Computed values

At the PBEsol level, NbMoCr₂N₂ (niobium molybdenum chromium nitride) (space group P4mm) (remark: doubtful: it includes the strain energy of another functional's geometry) shows an E_f of -0.68 eV/atom.
At the rSCAN level, Ge4 Pb1 S3 Te2 (space group I4mm) (remark: doubtful: it includes the strain energy of another functional's geometry) shows an E_f of -0.16 eV/atom.
According to r2SCAN-L, fcc Ir (space group Fm3̄m) (+4.5% shear, axes [110] and [001]) has a near-Fermi-level density of states (DOS, window half-width ≈ 0.2 eV) of 0.998 states/eV per atom, an average band velocity magnitude at E_F of 7.311 10⁵ m/s, an elastic strain energy of 23.10 meV atom⁻¹ and a shear stress component of 11.33 GPa.
According to PBEsol, Mg₂Ni₂Si₃ (magnesium nickel silicide) (space group C2/m) (+2% uniaxial deformation along [100], cell otherwise fixed) has a computed E_g of 0.00 eV.
At the HSE06+BSE level, As1 F3 O4 Pb3 (space group P1) shows a binding energy of the first direct exciton of 0.868 eV, a lowest optically allowed excitonic transition energy of 4.140 eV and a refractive index at 589 nm including excitonic effects of 2.096.
In the lab, MgSnN2 (alloy, Fm-3m) shows a band gap of 2.3 eV. According to B1WC, MgSnN₂ (magnesium tin nitride) (space group R3̄m) has a computed E_g of 3.26 eV.
At the HSE06 level, L12 Ni₃Sn (space group Pm3̄m) (+2.4% uniaxial deformation along [001], cell otherwise fixed) (remark: doubtful: the average over energy may be far from the value at the Fermi level itself, and can even change the other way) shows a near-Fermi-level density of states (DOS, window half-width ≈ 0.2 eV) of 0.340 states/eV per atom.
According to r2SCAN+D3(BJ), C₈H₁₂S₄ (space group P1̄) (P = 0.5 GPa) has a directional harmonic mean hole mass ⟨1/m_h*⟩⁻¹ of 1.950 m_0.
According to PET-OMat-S (machine-learned potential), Nb5W2 (space group I4/mmm) (remark: without LO-TO splitting) has a highest Γ-point phonon frequency of 232 cm^-1.
At the PBEsol level, CuMn₃Ag₂ intermetallic (space group Pm) shows a volumetric mass density of 8.673 g/cc, a nearest-neighbor distance averaged over all atoms of 2.624 Å, an a of 4.611 Å, a unit-cell parameter b of 4.476 Å, a length of lattice vector c of 4.721 Å and a β (conventional cell) of 119.2 degrees.
According to r2SCAN, CoGaAl₂ intermetallic (space group Cmcm) has an a of 3.028 Å, a unit-cell parameter b of 9.174 Å, a length of lattice vector c of 7.949 Å, a volumetric mass density of 5.493 g/cc, a nearest-neighbor distance averaged over all atoms of 2.437 Å and a minimum first-shell distance around Al of 2.421 Å.
At the rVV10 level, C₁₁H₈BrN₃O (space group P1̄) (P = 3 GPa) (remark: doubtful) shows a m_e* of 2.43 m_0.
According to HSE06, 4H-Ag (+2% [112̄0] uniaxial strain) has a near-Fermi-level density of states (DOS, window half-width ≈ 0.2 eV) of 0.239 states/eV per atom and an average band velocity magnitude at E_F of 15.73 10⁵ m/s.
At the WC level, Al1 As1 In4 P4 (space group R3m) (remark: doubtful: it includes the strain energy of another functional's geometry) shows an E_f of -0.25 eV/atom.
At the N12-SX level, Na₂InGaSe₄ (sodium indium gallium selenide) (space group I4̄) shows a m_e* of 0.25 m_0.
At the r2SCAN+rVV10 level, TiNiAl₂ intermetallic (space group P4/mmm) (remark: doubtful: it includes the strain energy of another functional's geometry) shows an E_f of -0.59 eV/atom.
According to PET-OMat-S (machine-learned potential), YCo intermetallic (space group P6₃/mmc) has an E_f of -0.15 eV/atom.
In experiments on Kr (Fm-3m) at ambient pressure, the band gap is 11.6 eV (exciton series limit in absorption and reflection). According to HSEsol, Kr (space group P63/mmc) (at 2 GPa) has a computed direct band gap of 8.666 eV and a directional harmonic mean hole mass ⟨1/m_h*⟩⁻¹ of 1.537 m_0.
At the HSE06 level, C4 Nb2 Si1 Zr1 (space group R3m) shows a near-Fermi-level density of states (DOS, window half-width ≈ 0.2 eV) of 0.146 states/eV per atom.
According to LDA, Cd₃MnTe₄ (cadmium manganese telluride) (space group R3m) (FM) has a largest single-site spin moment (m_max) of 4.488 Bohr magnetons.
At the r2SCAN level, FeGa5 (space group I4/mcm) shows a magnetic moment of 0.27 μB per atom.
At the r2SCAN level, WMoSi3C5 (space group R3m) shows a near-Fermi-level density of states (DOS, window half-width ≈ 0.2 eV) of 0.307 states/eV per atom.
At the PBEsol level, BaSrRhH₅ (barium strontium rhodium hydride) (space group Imm2) (+1.2% [100] uniaxial strain) (remark: doubtful) shows a directional harmonic mean hole mass ⟨1/m_h*⟩⁻¹ of 1.129 m_0.
According to EAM (force field), Al₅PtPd₂ intermetallic (space group I4/mmm) has a V/N of 15.4 A^3/atom.